Computed values

1T-CNb2S2 in P-3m1, under an applied pressure of 1 GPa / r²SCAN+D3(BJ) / volume: 16 Å³ per atom [experiment: CNb2S2 (P-3m1) at ambient pressure: volume = 15.82 Å³/atom (diffraction)]
rhombohedral MgMnRu2 in R-3m / HSEsol (remark: doubtful) / volume: 14 Å³ per atom
cubic F6Te in Im-3m, under an applied pressure of 6 GPa / vdW-DF2 / volume: 15 Å³ per atom
vacancy-ordered double perovskite Cs2TeCl6 in Fm-3m / vdW-DF2 / volume: 34 Å³ per atom [experiment: volume = 31.69 Å³/atom (diffraction)]
cubic CuNb4Te8 in F-43m / r²SCAN / volume: 27 Å³ per atom
tetragonal CuNb8 in I4/mmm / GGA-PBEsol / volume: 17 Å³ per atom
rhombohedral AgAl6Co in R-3 / HISS+SOC / volume: 18 Å³ per atom
orthorhombic HfO4Pb in Cmmm / PET-OMat-S (machine-learned potential) / volume: 14 Å³ per atom